Calculated properties

According to MEAM (force field), wurtzite silicon carbide (ε_biax = +2.4% in the (10-10) plane, all other strains zero) (remark: without LO-TO splitting) has a top zone-centre optical mode of 1179 1/cm. In experiments on unstrained SiC (3C (zinc blende), F-43m), the highest zone-centre phonon is 797.5 cm⁻¹ (292 K, FTIR reflectance).
At the MACE-MPA-0 (machine-learned potential) level, AgIn in P3m1, No. 156 (biaxial ε∥ = +1.6%, (0001) plane) shows an E_strain of 1.708 meV per atom and a half-trace of the in-plane stress tensor (compression negative) of 0.756 GPa.
According to PBE+D3(BJ), Bi2SbTe3 in P3m1, No. 156 (biaxial ε∥ = -2%, (0001) plane) has a (0001) out-of-plane strain of 2.255 %.
At the WC level, wurtzite indium nitride (+2.4% strain along [0001], no Poisson relaxation) shows an E_strain of 5.516 meV per atom and a stress along the uniaxial loading direction (positive for tension) of 4.656 GPa.
At the mBJ level, ZnNi3O4 in R-3m, No. 166 (ε_biax = +2% in the (0001) plane, all other strains zero) shows a net spin moment of 0.00 μ_B/atom.
At the GGA-PBE level, τ-MnAl in P4/mmm shows a unit-cell parameter a of 2.748 Å, a unit-cell parameter c of 3.500 Å, a crystallographic density Dx of 5.148 g/cm³ and an average distance from each atom to its closest neighbor of 2.615 Å. Measurements on it find a = 2.77, c = 3.54 Å (τ, tetragonally distorted CsCl type). Measurements on MnAl (τ (L1_0), P4/mmm) find a density of 5.2 g/cm³.
At the GGA-PBE level, Bi2ScAlO6 in P4/mmm, No. 123 shows an average electron effective mass of 0.17 m0.
At the GGA-PBEsol level, Ba2ZrTiO6 in Pmm2, No. 25 (ε_[001] = +1.5%, uniaxial) (remark: doubtful) shows a direction-averaged hole mass mh (harmonic mean) of 1.314 m0.
At the HSE06+D3(BJ)-ATM level, La2ScTiO6 in I4/m, No. 87 shows a net spin moment of 0.10 μ_B/atom.
At the PBE+D3(BJ) level, sulfur in R-3m, No. 166 shows an average DOS within approximately ±0.2 eV of the Fermi level of 0.441 states/eV per atom, an avg. Fermi velocity vF of 14.96 10⁵ m/s and a total-energy difference E − E_Pm-3m of -3.29 meV per atom.
At the GGA-PBE level, Ga3P2As in Cc, No. 9 (ε_biax = -3% in the (001) plane, all other strains zero) shows a direction-averaged hole mass mh (harmonic mean) of 0.182 m0, an E_strain of 24.95 meV per atom and a half-trace of the in-plane stress tensor (compression negative) of -6.429 GPa.
According to revPBE, tetragonal lanthanum oxyfluoride in P4/nmm, No. 129 has a computed minimum vertical band gap of 4.634 eV.